DFT results

Within PW91, AlNi2As (Pmc21) (+3% biaxial strain in the (100) plane) is found to have a cell volume per atom of 14.0 Å³/atom.
Ge2Si (P3m1) was studied in DFT-PBEsol, where its cell volume per atom equals 21.9 Å³/atom.
Experiment gives unstrained Ge (P43212) a volume of 20.45 Å³/atom (diffraction). Within DFT-PBE, Ge (P43212) (-0.75% uniaxial strain along [110]) is found to have a cell volume per atom of 21.5 Å³/atom.
CaPdCoAs2 (P-4m2) was studied in PET-OMat-S (machine-learned potential), where its cell volume per atom equals 18.2 Å³/atom.